AlSeCl [P3m1] / PET-OMAD-S+D3(BJ) (machine-learned potential) / mean atomic volume 24.4 Å3/atom
AlNb<sub>2</sub>C<sub>2</sub> [Immm, No. 71] / DFT (PBEsol) / mean atomic volume 12.2 Å3/atom
ordered Mg<sub>0.2</sub>Zn<sub>0.8</sub>S<sub>0.6</sub>Se<sub>0.4</sub> [R3m, No. 160] / MACE-MPA-0 (machine-learned potential) / mean atomic volume 22.3 Å3/atom
CuAgSn<sub>8</sub> [C222, No. 21] / HSE06 hybrid DFT / mean atomic volume 24.8 Å3/atom
NiCuAl [Cmcm, No. 63] / DFT-LDA / mean atomic volume 11.3 Å3/atom
KAuH<sub>3</sub> [I4/mmm, No. 139] / r2SCAN meta-GGA / mean atomic volume 14.4 Å3/atom
Cu<sub>2</sub>HgBrCl<sub>2</sub>I [P1, No. 1], +1.6% (001) biaxial strain / PET-OMat-S (machine-learned potential) / mean atomic volume 28.9 Å3/atom
InGa<sub>3</sub>Al<sub>2</sub>Sb<sub>6</sub> [Pmm2, No. 25] / r2SCAN meta-GGA / mean atomic volume 30.1 Å3/atom
Ta<sub>4</sub>CuAgAl<sub>6</sub> [C2/m, No. 12] / r2SCAN+rVV10 / mean atomic volume 15.7 Å3/atom
Ru<sub>2</sub>CuAl<sub>6</sub> [P-3m1, No. 164] / r2SCAN+SOC / mean atomic volume 16.3 Å3/atom
ordered Zn<sub>0.75</sub>Hg<sub>0.25</sub>S<sub>0.75</sub>Te<sub>0.25</sub> [Pmm2, No. 25] / r2SCAN+SOC / mean atomic volume 23.0 Å3/atom
ordered Cd<sub>0.5</sub>Hg<sub>0.5</sub>S [P-4m2, No. 115], 2/2 superlattice / PET-MAD-S 1.6 (machine-learned potential) / mean atomic volume 25.8 Å3/atom
Ag<sub>2</sub>GeS<sub>3</sub> [Cc, No. 9], +1% (010) biaxial strain / PET-OMAD-S (machine-learned potential) / mean atomic volume 21.7 Å3/atom; vs observed: unstrained Ag2GeS3 (Cmc21): volume = 22.06 Å³/atom (diffraction)
Ta<sub>2</sub>VCo<sub>2</sub>Mo [C2/m, No. 12] / optPBE-vdW / mean atomic volume 14.4 Å3/atom
ZrZn<sub>3</sub> [P6<sub>3</sub>/mmc, No. 194] / DFT (PBEsol) / mean atomic volume 15.7 Å3/atom
Fe<sub>8</sub>Co<sub>3</sub>Ni [C2/m, No. 12] / r2SCAN meta-GGA / mean atomic volume 11.5 Å3/atom
CsNO<sub>2</sub> (cesium nitrite) [Amm2, No. 38] / HSE06 hybrid DFT / mean atomic volume 21.3 Å3/atom
MgCo<sub>6</sub>P<sub>4</sub> [P-6m2, No. 187] / DFT (PBEsol) / mean atomic volume 11.0 Å3/atom; vs observed: volume = 11.62 Å³/atom (diffraction)
Fe<sub>3</sub>PbGe<sub>2</sub> [P-6m2, No. 187] / MACE-MPA-0 (machine-learned potential) / mean atomic volume 16.7 Å3/atom
Ba2Ca2BiTe2Br [I4/mmm] / r2SCAN meta-GGA / mean atomic volume 39.0 Å3/atom
AgPt [P4/nmm, No. 129] / SOGGA / mean atomic volume 15.5 Å3/atom
CdNSe3 [R-3] / r2SCAN+D3(BJ) / mean atomic volume 21.0 Å3/atom
Al7As5Sb2 [R3m], at 1.5 GPa / HSE06 hybrid DFT / mean atomic volume 24.2 Å3/atom
ZnAl<sub>2</sub>SnBi<sub>4</sub> [I-42m, No. 121] / r2SCAN meta-GGA / mean atomic volume 33.5 Å3/atom